Calculated properties

Cr3FeCo4 (space group P2/m) by MEAM (force field) → Hill-averaged shear modulus G$_H$ 45.54 GPa, Young's modulus (Voigt–Reuss–Hill average) 126.5 GPa, maximum zone-centre vibrational frequency of the computational cell 269.1 1/cm, energy relative to the Fmm2 ordering 2.662 meV atom⁻¹, Poisson's ratio (Hill) 0.389, speed of sound (longitudinal, polycrystalline) 5.530 km s⁻¹
Ta$_2$TiGe$_3$C$_6$ (space group P3m1, No. 156) by HSE06 hybrid DFT (remark: doubtful: it includes the strain energy of another functional's geometry) → heat of formation 0.22 eV atom⁻¹
CaCuO2 (space group Cmmm), -3% biaxial strain in the (010) plane by DFT-LDA → near-Fermi-level density of states (DOS, window half-width ≈ 0.2 eV) 0.266 states/eV per atom
LiKSO$_4$ (space group I$\bar{4}$, No. 82) by DFT (PBEsol) → calculated smallest valence-to-conduction band gap at the same k-point 5.474 eV
GaAl$_3$P$_3$Bi (space group R3m, No. 160) by r2SCAN meta-GGA → hole effective mass (harmonic mean over directions) 0.243 mₑ, Hill-averaged shear modulus G$_H$ 43.65 GPa, Young's modulus (Voigt–Reuss–Hill average) 109.5 GPa, c$_{11}$ 139.2 GPa, c$_{12}$ 44.81 GPa
PbHgZnSe$_3$ (lead mercury zinc selenide) (space group P3m1, No. 156) by r2SCAN meta-GGA → effective mass of electrons 0.15 mₑ
VFeCoGa (space group F-43m), -0.8% uniaxial strain along [001] by PBEsol+DMFT → largest screened d-shell local moment in the paramagnetic phase 0.518 Bohr magnetons, largest unscreened (instantaneous) d-shell local moment 1.776 Bohr magnetons, m*/m$_{band}$ 1.762
InAl$_3$P$_3$Sb (space group Pmm2, No. 25), uniaxial [001] strain of +2% by rev-vdW-DF2 (remark: doubtful) → hole effective mass (harmonic mean over directions) 0.239 mₑ
FePdP (iron palladium phosphide) (space group P4/nmm, No. 129) by revTPSS (remark: doubtful: it includes the strain energy of another functional's geometry) → heat of formation -0.50 eV atom⁻¹
MoSnPtS6 (space group P3m1) by MS0 → near-Fermi-level density of states (DOS, window half-width ≈ 0.2 eV) 0.168 states/eV per atom
Au2TiF6 (space group P-31m) by DFT-LDA (remark: without LO-TO splitting) → top zone-centre optical mode 608 1/cm
CsLiHgTe$_2$ (cesium lithium mercury telluride) (space group I$\bar{4}$m2, No. 119) by AM05 → heat of formation -0.88 eV atom⁻¹
BaSrSnO4 (space group Cmcm) by evGW0@PBEsol → calculated smallest valence-to-conduction band gap at the same k-point 4.777 eV
MgCdTeSe (space group P4/mmm, No. 123) by DFT (PBEsol) → V/N 23.9 Å³/atom
BaSiN$_2$ (space group I$\bar{4}$2d, No. 122) by PBEsol+D3(BJ) → heat of formation -1.54 eV atom⁻¹
NaAg$_2$TlSe$_2$ (sodium silver thallium selenide) (space group P$\bar{3}$m1, No. 164) by DFT (PBEsol) → c$_{44}$ 14.49 GPa, Poisson's ratio (Hill) 0.324, speed of sound (longitudinal, polycrystalline) 2.851 km s⁻¹, speed of sound (shear waves, polycrystal) 1.455 km s⁻¹, Debye temperature from elastic wave velocities 169.7 K
NbPdAg (space group I4mm) by rMS-RPBEl → heat of formation -0.04 eV atom⁻¹
UPSe (space group P4/nmm) by DFT-LDA → V/N 19.3 Å³/atom; vs experiment: volume 21.30 Å³/atom (diffraction)
Ca2CoNi3 (space group C2/m), +3.6% uniaxial strain along [010] by SevenNet-0 (machine-learned potential) → V/N 15.7 Å³/atom
AlB2-type TaB2 (space group P6/mmm), -1% uniaxial strain along [0001] by DFT (PBEsol) → calculated energy band gap 0.00 eV; vs experiment: unstrained TaB2 (P6/mmm): band gap 0 eV (metallic, no gap)
Hf$_2$Fe$_2$In intermetallic (space group P4/mbm, No. 127) by r2SCAN meta-GGA (remark: doubtful) → V/N 17.4 Å³/atom
NbGeO4 (space group I-4) by DFT-LDA → V/N 19.7 Å³/atom
Mo$_2$S$_2$SeTe, freestanding sheet by r2SCAN meta-GGA (remark: doubtful) → electron affinity (EA) 4.44 eV
Sc$_4$RhCu$_2$In intermetallic (space group R$\bar{3}$m, No. 166), [0001]–[1$\bar{1}$00] shear strain: +4.5% by PET-OMat-S (machine-learned potential) → strain energy E$_s$ 4.073 meV atom⁻¹, τ 1.551 GPa
BeAg2SnTe4 (space group Ama2) by DFT (PBEsol) → energy relative to the I$\bar{4}$2m ordering 14.84 meV atom⁻¹
CoAl2TeO8 (space group Cmmm) by SevenNet-l3i5 (machine-learned potential) → incompressibility 171 GPa
InGa$_6$As$_6$Sb (space group R3m, No. 160) by DFT (PBEsol) → calculated energy band gap 0.00 eV
C$_{10}$H$_{24}$N$_2$O$_4$ (space group C2/m, No. 12) by r2SCAN+D3(BJ) (remark: doubtful: it includes the strain energy of another functional's geometry) → heat of formation -0.44 eV atom⁻¹
IrTeBr (space group C2/m, No. 12) by rev-vdW-DF2 → hole effective mass (harmonic mean over directions) 0.711 mₑ
CeSeF (space group P6$_3$/mmc, No. 194) by DFT (PBEsol) → spin polarisation near the Fermi level 97.30 %, largest on-site spin moment 0.883 Bohr magnetons
K$_2$LiCrH$_6$ (potassium lithium chromium hydride) (space group P$\bar{3}$m1, No. 164) by WC → net spin moment 0.30 μ_B/atom
AgCu8 (space group C2/m) by DFT (PBEsol) → total energy with respect to the I4/mmm structure 2.20 meV atom⁻¹